Simulation summary

PbCd2SSe2 [P-3m1] by DFT (r2SCAN) → cell volume per atom 24.1 Å3/atom
Ru3PdAl4 [Pmmm] by PET-MAD-S 1.6 (machine-learned potential) → formation energy from the elements -0.84 eV per atom
RbAuSeO2 [C2/c] by DFT-PBEsol → electron effective mass 0.62 mₑ
tantalum hafnium aluminum boride TaHf2AlB8 [P6/mmm] by PET-OMAD-S (machine-learned potential) → minimum optical phonon frequency ω_min at the Γ point (imaginary modes negative) 73.45 cm⁻¹
Cd2ZnSe2Te [I-4m2] by LMBJ → computed minimum vertical band gap 1.772 eV
Ca6Te2Se3 [C2/m] by DFT (r2SCAN) → computed minimum vertical band gap 0.663 eV
ScGe2InSe5 [P3m1] by rVV10 → density of electronic states g(E) within roughly 0.2 eV on either side of the Fermi level 0.354 states/eV per atom, polycrystalline shear modulus in the Voigt-Reuss-Hill approximation 15.47 GPa, polycrystalline Young's modulus (Hill) 40.57 GPa, elastic stiffness constant C11 77.47 GPa, elastic stiffness constant C12 32.18 GPa, elastic stiffness constant C13 20.49 GPa
2H-WTe2, biaxial ε∥ = +0.8%, (0001) plane by r2SCAN+rVV10 → E(ε) − E(0) 1.629 meV per atom, mean in-plane stress σ∥ (positive = tensile) 1.255 GPa
Sr-Ag-In compound SrAgIn2 [R3m] by MS0 → density of electronic states g(E) within roughly 0.2 eV on either side of the Fermi level 0.369 states/eV per atom, Fermi velocity averaged over the Fermi surface 7.616 10⁵ m/s
In6PSb5 [P3m1] by DFT-PBEsol → elastic stiffness constant C44 17.19 GPa, Hill-averaged Poisson ratio 0.299, Vickers hardness HV from an empirical formula 3.125 GPa, longitudinal wave speed cL in a polycrystal 3.601 km s⁻¹, polycrystalline transverse sound velocity 1.928 km s⁻¹, elastic-constant Debye temperature TD 199.8 K
Hf-Rh-Ga compound HfRh2Ga [I4/mmm] by hybrid DFT (HSE06) (remark: without LO-TO splitting) → maximum zone-center phonon frequency (no LO-TO splitting) 200 cm⁻¹
calcium sulfide CaS3 [Aea2], lattice fixed to that of SrS3 by DD-RSH-CAM → computed electronic band gap 2.74 eV
cobalt nitride Co6N [P-31m] by hybrid DFT (HSE06) → cell volume per atom 11.5 Å3/atom
Nb-V-Cr compound Nb3V2Cr [Cmmm] by hybrid DFT (HSE06) → computed electronic band gap 0.00 eV
Ga3Al2N4P [R3m], biaxial ε∥ = -1%, (10-10) plane by hybrid DFT (HSE06) → density of electronic states g(E) within roughly 0.2 eV on either side of the Fermi level 0.043 states/eV per atom, E(ε) − E(0) 2.818 meV per atom, mean in-plane stress σ∥ (positive = tensile) -3.556 GPa
chalcopyrite LiInS2 [I-42d] by DFT-PBEsol → static εr 8.1
Y3AsBi2 [P-3m1] by DFT (LDA) → density of electronic states g(E) within roughly 0.2 eV on either side of the Fermi level 0.182 states/eV per atom
Sc2NbSi2 [P4/mbm] by DFT-PBEsol (remark: without LO-TO splitting) → maximum zone-center phonon frequency (no LO-TO splitting) 404 cm⁻¹
C11b Ti2Pd, biaxial ε∥ = -4.5%, (100) plane by hybrid DFT (HSE06) → cell volume per atom 15.1 Å3/atom; vs measured: unstrained Ti2Pd (I4/mmm): volume = 16.00 Å³/atom (diffraction)
CuAu-ordered AlGaN2 [P-4m2] by DD-RSH-CAM → computed electronic band gap 4.73 eV
YFI2 [P63/mmc], biaxial ε∥ = -1.5%, (11-20) plane by MS-B86bl → computed electronic band gap 2.88 eV
magnesium calcium sulfide MgCa2S3 [Immm] by r2SCAN+SOC → hole effective mass mh* harmonically averaged over directions 0.566 mₑ
strontium ruthenium cadmium oxide Sr2RuCdO6 [C2/m] by MACE-MPA-0 (machine-learned potential) → formation energy from the elements -1.91 eV per atom
V-Rh compound VRh [P2/m], (001) in-plane biaxial strain of +2%, no out-of-plane cell relaxation by DFT (r2SCAN) → density of electronic states g(E) within roughly 0.2 eV on either side of the Fermi level 0.739 states/eV per atom, E(ε) − E(0) 18.42 meV per atom, mean in-plane stress σ∥ (positive = tensile) 10.34 GPa
2H-WS2, at 2 GPa by HSE06+D3(BJ) → computed minimum vertical band gap 2.288 eV; vs measured: WS2 (P63/mmc): smallest direct gap = 1.97 eV (roughly, as the A exciton's energy, at an unstated temperature, by spectroscopic ellipsometry, on exfoliated multilayer flakes)
Ba-Zn-Ga-Al compound BaZnGa2Al [I-4m2], [001] axis strained uniaxially by +2% by HSE03+SOC → computed electronic band gap 0.00 eV
LaYAg2 [Fm-3m] by r2SCAN+SOC → cell volume per atom 25.9 Å3/atom
In3B2As5 [R3m] by DFT-PBEsol → formation energy from the elements 0.21 eV per atom
cesium potassium rubidium fluoride CsK2Rb2F5 [C2/m] by r2SCAN+D3(BJ) (remark: doubtful: it includes the strain energy of another functional's geometry) → excess enthalpy over a mechanical mixture of C2/m CsRb4F5 and C2/m CsK4F5 2.997 meV per atom
zirconium silver arsenide Zr2AgAs4 [P-4m2] by DFT-PBEsol → elastic stiffness constant C33 139.9 GPa, elastic stiffness constant C44 48.42 GPa, Hill-averaged Poisson ratio 0.289, longitudinal wave speed cL in a polycrystal 4.977 km s⁻¹, polycrystalline transverse sound velocity 2.712 km s⁻¹, elastic-constant Debye temperature TD 336.3 K
Fe2CoNiPd4P4 [I-42m], +4.5% shear strain between [100] and [001] by DFT (r2SCAN) → nearest-neighbor distance averaged over all atoms 2.222 Å, d_min(Co–first shell) 2.161 Å, longest center-to-vertex distance in the Co coordination polyhedron 2.171 Å
Al2TeSSe [Cc] by DFT (r2SCAN) → density 3.371 g/cm³, lattice parameter a 10.45 Å, unit-cell parameter c 7.263 Å, conventional unit-cell parameter β 129.0 degrees, mean distance between the aluminum site and the 4 closest atoms 2.448 Å